First-principles data

Calculations on I1 O4 P1 Pb2 [P-1] (pH: 5, window: concentration) with a Pourbaix diagram (r2SCAN, with tabulated energies of ions and oxides) yield a worst-case Pourbaix instability (pH = 5, E = 0.6 to 1 V) of 0.04 eV atom⁻¹, a maximum fraction of atoms other than O and H dissolved or released as gas at pH 5 between 0.6 and 1 V of 100 %, a V(O-containing solid products)/V(parent) at maximum ΔG_pbx over 0.6 to 1 V, pH 5 of 0.0 and a log10 of its highest solubility in mol/kg at pH 5 from 0.6 to 1 V of -2.7.